First-principles data

* FeCo₆Ga₃ (space group No. 11), ε_[100] = -3%, uniaxial: PBEsol net moment 0.91 μB/atom
* Fe2CoNi9 (space group P4/mmm): PBEsol net moment 1.04 μB/atom
* Fe₃Pd (space group No. 59): PBEsol+SOC net moment 2.14 μB/atom
* CsDyO₂ (space group No. 166): PBEsol+SOC net moment 1.23 μB/atom
* Ti₃Co₅Al₄ (space group No. 25), +3% biaxial strain parallel to (010): r2SCAN (remark: doubtful) net moment 0.17 μB/atom
* fct CoPt: r2SCAN net moment 1.22 μB/atom; vs measured: net moment 1.2 μB/atom
* TaCo₄Si₅ (space group No. 123), in the TaCo₄Al₅ lattice: r2SCAN net moment 0.36 μB/atom
* Np₂Te₅ (space group No. 137): PBEsol (remark: doubtful: the k-mesh, or the interpolation on it, may be too coarse) net moment 0.92 μB/atom
* ZrTiCo2 (space group Fm-3m), -0.8% biaxial strain in the (111) plane: LDA net moment 0.00 μB/atom
* Co₂Pt₂NiAl (space group No. 12), ε_[001] = +1.5%, uniaxial: r2SCAN (remark: doubtful: the cells may be in different spin or electronic states, so their differences needn't come from the stated change) net moment 0.73 μB/atom
* Fe7Al (space group Fm-3m), on the lattice of Ni7Al: PBEsol+SOC (remark: doubtful) net moment 0.88 μB/atom
* Co₂Pt₄AuCu (space group No. 99), +1.5% biaxial strain parallel to (110): r2SCAN net moment 0.66 μB/atom
* CaCrBr₆ (space group No. 148): r2SCAN+rVV10 net moment 0.25 μB/atom
* YFeC₂ (space group No. 38): HSE03 net moment 0.50 μB/atom
* CoAs₂O₆ (space group No. 162): optPBE-vdW net moment 0.33 μB/atom
* CrHf₂NbN₄ (space group No. 119): HSE06 net moment 0.45 μB/atom
* VAu₇ (space group No. 139): WC net moment 0.33 μB/atom
* Pd₆CoAl₂ (space group No. 69): WC net moment 0.25 μB/atom
* Mg4NiSTe4 (space group I-4): AM05 net moment 0.20 μB/atom
* Mo2InGaO8 (space group Imm2): MS-B86bl net moment 0.17 μB/atom
* AmBi (space group No. 166): PBEsol net moment 0.00 μB/atom
* Fe₂Ni₅Zn (space group No. 139): PBEsol net moment 0.91 μB/atom
* Ni4CoCu3O8 (space group R-3m), on the lattice of Pd4CoCu3O8: BEEF-vdW (remark: doubtful) net moment 0.23 μB/atom
* CaMnSb₂ (space group No. 129), (001) biaxial strain, ε∥ = +3%, ε⊥ = 0: r2SCAN net moment 0.00 μB/atom
* CrFCl2 (space group Immm): LDA net moment 0.75 μB/atom
* YFeCd₅ (space group No. 123), +0.8% biaxial strain parallel to (110): HSE12 (remark: not the ground state) net moment 0.00 μB/atom
* rosiaite-type NiSb2O6 (space group P-31m), at 1.5 GPa: HSE06 net moment 0.22 μB/atom
* Co₄IrAl₅ (space group No. 123): LDA (remark: doubtful) net moment 0.00 μB/atom
* Eu₂AgGa₇ (space group No. 115): PBE+U net moment 0.00 μB/atom
* UAsTe (space group No. 139): PBEsol+SOC (remark: doubtful) net moment 0.47 μB/atom; vs measured: saturation moment per atom 0.43 μB (magnetization)
* Co₅Pd₃ (space group No. 160), under 5 GPa pressure: r2SCAN net moment 1.32 μB/atom
* CrNi6Sn (space group P4/mmm): r2SCAN net moment 0.27 μB/atom